Computed values

crystal; symmetry; system; functional; remark; theoretical smallest direct gap [eV]; experimental value
MgAl2S4; Fd-3m, no. 227; under biaxial strain of +0.5% in the (001) plane; HSE06; -; 3.487; unstrained MgAl2S4 (Pnma): band gap = 4.33 eV (single crystal, 13 K, optical absorption)
layered hexagonal AlN; -; -; GW (G0W0 from PBE); -; 4.953; AlN (F-43m): smallest direct gap = 5.93 eV (film, spectroscopic ellipsometry)
PbCdSSe; P63mc; -2.25% uniaxial strain along [0001]; HSE06; -; 1.922; -
romarchite (SnO); -; under biaxial strain of +1% in the (001) plane; r2SCAN+D3(BJ); -; 2.218; unstrained SnO (P4/nmm): smallest direct gap = 2.5 eV
AlB3N4; Pmm2, no. 25; -; r²SCAN; -; 3.089; -
MgZnSn2O6; R3; -; GW (G0W0 from PBE); -; 3.203; -
Ba2SnZrO6; P4/mmm, no. 123; -; r²SCAN; -; 3.254; BaZr0.5Sn0.5O3 (alloy, Pm-3m): band gap = 4.2 eV (UV-vis diffuse reflectance at room temperature)
HgZnSe2; C2/m, no. 12; in the HgZnTe2 lattice; HSE06; -; 0.557; -
SnCO4; I-4, no. 82; under biaxial strain of -2.4% in the (001) plane; PBE; -; 3.269; -
ScInO3; R3c, no. 161; -; PBE0; -; 4.918; -
TiMoSTe3; P3m1, no. 156; -; PBE+D2; doubtful: the gap is so narrow that the bands may be crossed or inverted; 0.301; -
WMo3Te8; Pmm2; +4.5% shear strain between [010] and [001]; HSE06@PBE; -; 1.273; -
Sb2SSeTe; -; two-dimensional crystal, isotropic in-plane strain of +4.5%; HSE06@PBE; -; 1.453; -
CsLiClBr; R3m; at 0.5 GPa; HSE06@PBE; -; 5.354; -
BaTiO3; Amm2; -1.2% biaxial strain in the (100) plane; GW (G0W0 from PBEsol); -; 4.340; unstrained BaTiO3 (tetragonal, P4mm): smallest direct gap = 3.05 eV (single crystal, 298 K, from k^2 extrapolation, optical absorption edge)
GeSi3O8; C2, no. 5; (001) biaxial strain, ε∥ = +1.6%, ε⊥ = 0; HSE06@PBE; -; 6.689; -
SbNbO4; Pna21; +1% biaxial strain in the (001) plane, other dimensions held; PBEsol; -; 2.788; unstrained SbNbO4 (Pna21): band gap = 3.12 eV (powder)
MgSiN2; P3m1, no. 156; -; B3LYP; -; 3.278; MgSiN2 (Pna21): smallest direct gap = 6.35 eV (film, optical transmittance)
Mg3F2Br4; I4/mmm, no. 139; under biaxial strain of +2.4% in the (001) plane; GLLB-SC; -; 6.651; -
Zr2SiGeO8; Pmmm, no. 47; under biaxial strain of -1% in the (010) plane; HSE06@PBE; -; 3.470; -
Cd2SSe; P3m1; -; PBE0@PBE; -; 2.167; -
W2Mo2S3Te5; Pm; +1.5% uniaxial strain along [100], other dimensions held; HSE06@PBE; -; 1.284; -
Mo4SSe5Te2; Pm; -0.75% uniaxial strain along [010]; PBE+rVV10L; -; 0.982; -
NaLiIr2O4; P2/m, no. 10; -; GW (G0W0 from PBE); -; 2.690; -